Computed values

Within DFT-PBEsol, Ti2Cr6C4AsP3 [Cm] is found to have a density of states within about 0.4 eV of the Fermi energy of 0.785 states/eV per atom, a spin polarization P close to the Fermi level of 16.33 % and a maximum site-projected spin moment of 0.954 Bohr magnetons.
InGa6As5Bi2 [Imm2] was studied in DFT-r2SCAN, where its density of states within about 0.4 eV of the Fermi energy equals 0.063 states/eV per atom.
Within SCAN+rVV10, Sr4Ca4Mg3Ag [P1] is found to have a density of states within about 0.4 eV of the Fermi energy of 0.989 states/eV per atom.
Within HSE12s, YRh4Si6 [I-42m] is found to have a density of states within about 0.4 eV of the Fermi energy of 0.240 states/eV per atom.
U2RuGa8 [P4/mmm] (+2.4% uniaxial deformation along [001], cell otherwise fixed) was studied in DFT-PBEsol (remark: not the ground state), where its density of states within about 0.4 eV of the Fermi energy equals 1.198 states/eV per atom, its spin polarization P close to the Fermi level equals 38.68 %, its strain energy equals 5.063 meV per atom and its uniaxial stress σ (positive in tension) equals 4.040 GPa.
Within r2SCAN+rVV10, Mo3ReSe4Te4 [Pm] (+1% uniaxial strain along [010], other dimensions held) is found to have a density of states within about 0.4 eV of the Fermi energy of 0.295 states/eV per atom, a strain energy of 0.982 meV per atom and a uniaxial stress σ (positive in tension) of 1.270 GPa.
Within DFT-HSE06, Nb3WPt8 [Immm] is found to have a density of states within about 0.4 eV of the Fermi energy of 0.331 states/eV per atom.
Zr3InN2 [P63/mmc] (under 16 GPa) was studied in DFT (LDA), where its density of states within about 0.4 eV of the Fermi energy equals 0.473 states/eV per atom.
Sc2CrMnCSi2 [Cm] (Cm chemical order, 33% hetero-pairs) was studied in DFT-PBEsol, where its density of states within about 0.4 eV of the Fermi energy equals 0.565 states/eV per atom, its spin polarization P close to the Fermi level equals 9.84 %, its maximum site-projected spin moment equals 0.660 Bohr magnetons and its E − E(Cm order, 100% unlike pairs) equals 0.441 meV per atom.
Within r2SCAN-L, Pt5SSe8Te [P3m1] (+1% isotropic strain within the (0001) plane) is found to have a density of states within about 0.4 eV of the Fermi energy of 0.293 states/eV per atom.
Within DFT-r2SCAN, uranium diantimonide (USb2) [P4/nmm] (uniaxially strained by +1.5% along [100]) (remark: doubtful: the cells may be in different spin or electronic states, so their differences needn't come from the stated change) is found to have a density of states within about 0.4 eV of the Fermi energy of 0.839 states/eV per atom and a maximum site-projected spin moment of 2.165 Bohr magnetons. In the lab, unstrained USb2 (P4/nmm) shows an ordered moment of 1.9 μB (single crystal, for U, elastic neutron scattering).
Within r2SCAN+SOC, W6Mo3Cr3C7N5 [P1] is found to have a density of states within about 0.4 eV of the Fermi energy of 0.327 states/eV per atom.
Within rMS-RPBEl, IrMoO5 [Pmma] is found to have a density of states within about 0.4 eV of the Fermi energy of 0.354 states/eV per atom.
Sb3Ga3N5As [P3m1] (+1% isotropic strain within the (0001) plane) was studied in r2SCAN+D3(BJ), where its density of states within about 0.4 eV of the Fermi energy equals 0.212 states/eV per atom, its strain energy equals 2.400 meV per atom and its average in-plane stress (σxx + σyy)/2 (tensile > 0) equals 2.434 GPa.
Within rSCAN, Re3Pb [P4mm] is found to have a density of states within about 0.4 eV of the Fermi energy of 0.734 states/eV per atom.
Within rMGGAC, Sr8Ir4CoPd3 [R3m] is found to have a density of states within about 0.4 eV of the Fermi energy of 0.562 states/eV per atom, a spin polarization P close to the Fermi level of -11.44 % and a maximum site-projected spin moment of 1.916 Bohr magnetons.
Within DFT-PBEsol, Nb4Mo2Si3Ge [Immm] is found to have a density of states within about 0.4 eV of the Fermi energy of 0.634 states/eV per atom and a relative energy E_rel (reference: Amm2 ordering) of -0.875 meV per atom.
Within DFT-r2SCAN, IrMn [P4/mmm] (+1% isotropic strain within the (001) plane) is found to have a density of states within about 0.4 eV of the Fermi energy of 1.105 states/eV per atom, a maximum site-projected spin moment of 3.512 Bohr magnetons, an orbital contribution to the magnetic moment of the most magnetic element of 0.074 Bohr magnetons, a strain energy of 2.069 meV per atom and an average in-plane stress (σxx + σyy)/2 (tensile > 0) of 2.187 GPa.
Hf4Ag3PdCu4 [Cmmm] was studied in DFT-r2SCAN, where its density of states within about 0.4 eV of the Fermi energy equals 0.421 states/eV per atom and its relative energy E_rel (reference: I4mm ordering) equals -0.462 meV per atom.
Within DFT-r2SCAN, La4GeP2Se [Imma] is found to have a density of states within about 0.4 eV of the Fermi energy of 0.279 states/eV per atom and a relative energy E_rel (reference: P2/m ordering) of 0.231 meV per atom.
La4AgS7 [C2/m] (under biaxial strain of +2.4% in the (010) plane, other dimensions fixed) was studied in DFT-r2SCAN (remark: doubtful: a missing or small moment may come from starting with too little spin, or none), where its density of states within about 0.4 eV of the Fermi energy equals 0.060 states/eV per atom.
SrMg2Ir4Si4 [I-42m] (uniaxially strained by -3% along [100]) was studied in DFT-HSE06, where its density of states within about 0.4 eV of the Fermi energy equals 0.320 states/eV per atom.
TiAlS3 [Pnma] was studied in DFT-r2SCAN, where its density of states within about 0.4 eV of the Fermi energy equals 0.325 states/eV per atom, its spin polarization P close to the Fermi level equals 99.19 % and its maximum site-projected spin moment equals 0.901 Bohr magnetons.
TaSn3SSe7 [P3m1] (-1% isotropic strain within the (0001) plane) was studied in r2SCAN+D3(BJ), where its density of states within about 0.4 eV of the Fermi energy equals 0.198 states/eV per atom, its strain energy equals 2.262 meV per atom and its average in-plane stress (σxx + σyy)/2 (tensile > 0) equals -1.532 GPa.
Within optB88-vdW, ordered Ta2.5Nb2.5Mn [Pmm2] (Pmm2 chemical order, 41% hetero-pairs) is found to have a density of states within about 0.4 eV of the Fermi energy of 1.029 states/eV per atom.
cubic tricobalt tetraselenide was studied in DFT-r2SCAN, where its density of states within about 0.4 eV of the Fermi energy equals 0.717 states/eV per atom, its isotropic shear modulus μ (Hill approximation) equals 39.84 GPa, its Young's modulus E in the Hill approximation equals 107.2 GPa, its C11 equals 156.7 GPa, its C12 equals 93.98 GPa and its C44 equals 46.76 GPa.
In8Ga3 [C2/m] (on the lattice of In8Sn3) was studied in optB88-vdW (remark: doubtful: the k-mesh, or the interpolation on it, may be too coarse), where its density of states within about 0.4 eV of the Fermi energy equals 0.504 states/eV per atom.
Within DFT-r2SCAN, La3Pd4Cu4 [Immm] is found to have a density of states within about 0.4 eV of the Fermi energy of 0.427 states/eV per atom, an isotropic shear modulus μ (Hill approximation) of 25.35 GPa, a Young's modulus E in the Hill approximation of 69.67 GPa, a Poisson's ratio (Hill) of 0.374, a polycrystalline longitudinal sound velocity of 3.850 km s⁻¹ and a polycrystalline transverse sound velocity of 1.728 km s⁻¹.
Ba2SrAl2SnO9 [P-3m1] was studied in DFT-r2SCAN, where its density of states within about 0.4 eV of the Fermi energy equals 0.704 states/eV per atom.
Within WC, NiSb4Te7 [P-3m1] (under 6 GPa) (remark: doubtful: the average over energy may be far from the value at the Fermi level itself, and can even change the other way) is found to have a density of states within about 0.4 eV of the Fermi energy of 0.452 states/eV per atom.
InGaAlTe4 [P-421m] (P-4 chemical order, 33% hetero-pairs) was studied in DFT-PBEsol, where its density of states within about 0.4 eV of the Fermi energy equals 0.275 states/eV per atom and its relative energy E_rel (reference: I-4 ordering) equals 8.576 meV per atom.
BaCa3Rh6Cu2 [R3m] (uniaxially strained by -2.4% along [0001]) was studied in DFT-r2SCAN, where its density of states within about 0.4 eV of the Fermi energy equals 0.853 states/eV per atom, its strain energy equals 4.213 meV per atom and its uniaxial stress σ (positive in tension) equals -3.240 GPa.